Simulation summary

HSE06 gives trigonal Co6 Ir3 Rh1 (P3m1, #156) (remark: doubtful: the cell isn't fully relaxed) a calculated VBM–CBM gap of 0.00 eV.
WC gives rhombohedral Co1 Mg1 Ni3 O8 (R-3m, #166) a calculated VBM–CBM gap of 0.00 eV.
PBEsol gives orthorhombic germanium(IV) sulfide (Ibam, #72) an atomic volume of 27.5 A^3/atom. As measured, GeS2 (I-42d) has a volume of 22.88 Å³/atom (diffraction).
r2SCAN gives tetragonal Al3 Cr4 Nb1 (P4/mmm, #123) a calculated VBM–CBM gap of 0.00 eV.
PET-OMat-S (machine-learned potential) predicts that orthorhombic Ag1 Co1 Ru1 V1 (Pmmm, #47) has a lowest zone-centre optic mode frequency (negative when imaginary) of -70.01 cm^-1.
r2SCAN predicts that In3Al2P3Sb2 (Imm2) (+1% uniaxial strain along [100]) has a hole effective mass m_h* harmonically averaged over directions of 0.199 m0, an energy relative to the unstrained structure of 0.736 meV per atom and a longitudinal stress in uniaxial tension (+) or compression (−) of 0.884 GPa.
HSE06@PBE predicts that AlGa3P2As2 (Cm) has a calculated VBM–CBM gap of 2.00 eV.
r2SCAN gives orthorhombic Au3 Bi1 Co2 In2 (Pmm2, #25) (under 12 GPa pressure) a magnetization M of 0.36 μB per atom.
PET-OMat-S (machine-learned potential) gives orthorhombic Co6 Fe1 Mn1 (Pmmm, #47) an energy relative to the ordered Cmmm structure of 0.036 meV per atom.
PBEsol gives orthorhombic Al12 Nb1 Ti1 W2 (Pmmm, #47) (+0.5% [100] uniaxial strain) a DOS near E_F (about ±0.4 eV) of 0.353 states/eV per atom, an energy relative to the unstrained structure of 0.189 meV per atom and a longitudinal stress in uniaxial tension (+) or compression (−) of 0.774 GPa.
LDA gives rhombohedral B4 Zr5 (R-3m, #166) (constrained to the Zr5C4 lattice) a calculated VBM–CBM gap of 0.00 eV.
PBEsol gives trigonal In3 Pt2 (P-3m1, #164) (uniaxial [0001] strain of -4.5%, laterally clamped) a DOS near E_F (about ±0.2 eV) of 0.227 states/eV per atom, an energy relative to the unstrained structure of 32.67 meV per atom and a longitudinal stress in uniaxial tension (+) or compression (−) of -12.60 GPa.
HSE06 gives tetragonal Co1 Cr2 Ge1 (P4/mmm, #123) a calculated VBM–CBM gap of 0.00 eV.
PBEsol predicts that triclinic As3 B4 Ga1 P1 Sb1 (P1, #1) (under 6 GPa pressure) has a calculated E_g^dir of 1.577 eV.
MACE-MPA-0 (machine-learned potential) gives hexagonal Al3 Ga2 Mn1 Y3 (P-62m, #189) a ΔH_f of -0.54 eV atom⁻¹.
PBEsol predicts that cubic potassium nickel trichloride (Pm-3m, #221) (constrained to the KHgCl3 lattice) has a K_0 of 6 GPa.